First-principles data

α-Si3N4 | r2SCAN+D4 (remark: doubtful: it includes the strain energy of another functional's geometry) | enthalpy of formation: -1.4 eV/atom [measured: formation enthalpy -828.7 kJ/mol (powder, 298.15 K, fluorine combustion calorimetry)]
monoclinic Zn3Al2N4 (C2/c, monoclinic) | PET-OMAD-S+D3(BJ) (machine-learned potential) | enthalpy of formation: -0.6 eV/atom
alpha-quartz SiO2 | PBE+D3 (remark: doubtful: it includes the strain energy of another functional's geometry) | enthalpy of formation: -2.7 eV/atom [measured: formation enthalpy -217.5 kcal/mol (quartz, 298 K)]
zinc-blende TaC | r2SCAN meta-GGA | enthalpy of formation: -0.3 eV/atom [measured: TaC (Fm-3m): formation enthalpy -146.5 kJ/mol, or -0.7592 eV/atom (298 K)]
monoclinic ordered Ge0.5Si0.5O2 (P21, monoclinic) | DFT (PBE) | enthalpy of formation: -2.1 eV/atom
monoclinic HfSnSe4 (C2/m, monoclinic) | PBE+D3(BJ) | enthalpy of formation: -0.8 eV/atom
rhombohedral Re3WS4Se4 (R3m, rhombohedral) | PBE+D3(BJ) | enthalpy of formation: -0.4 eV/atom
Zn2SSe (Pmc21) | DFT (PBE) | enthalpy of formation: -0.7 eV/atom
hexagonal CdTe | r2SCAN+D4 | enthalpy of formation: -0.5 eV/atom [measured: CdTe (zincblende, F-43m): formation enthalpy -100.5 kJ/mol (298.15 K)]
high-temperature tetragonal NbPO5 | r2SCAN meta-GGA | enthalpy of formation: -2.7 eV/atom
HfSnO4 (I41md) | DFT (PBE) (remark: doubtful: it includes the strain energy of another functional's geometry) | enthalpy of formation: -2.5 eV/atom
In3GaAlP5 (R3m) | DFT (PBE) (remark: doubtful: it includes the strain energy of another functional's geometry) | enthalpy of formation: -0.3 eV/atom
CsRbCl2 (P4/mmm) | r2SCAN meta-GGA (remark: doubtful: it includes the strain energy of another functional's geometry) | enthalpy of formation: -2.2 eV/atom
orthorhombic ordered W0.5Mo0.5SO (Cmmm, orthorhombic) | r2SCAN meta-GGA | enthalpy of formation: -1.2 eV/atom
CoNi2Si6 (Immm) | DFT-LDA (remark: doubtful: it includes the strain energy of another functional's geometry) | enthalpy of formation: -0.5 eV/atom
triclinic CaMgGe4O10 (P1, triclinic) | r2SCAN meta-GGA | enthalpy of formation: -2.2 eV/atom